Compound, Symmetry, Case, Method, Result, observed
Sc2Ag3, I4/mmm, "(110) surface, 4.9 Å film", DFT (LDA), work function Φ 4.06 eV, -
Al2O3, P6_3/mmc, "point defect V_Al[0] (6-fold site), supercell of 40 atoms", hybrid DFT (HSE06), computed maximum bandgap in the neighbourhood of the Fermi energy 4.415 eV; computed occupied-unoccupied gap 0.000 eV; net spin magnetic moment per cell 3 μ_B; maximum local spin moment 0.439 μ_B, undoped Al2O3 (R-3c): band gap = 8.8 eV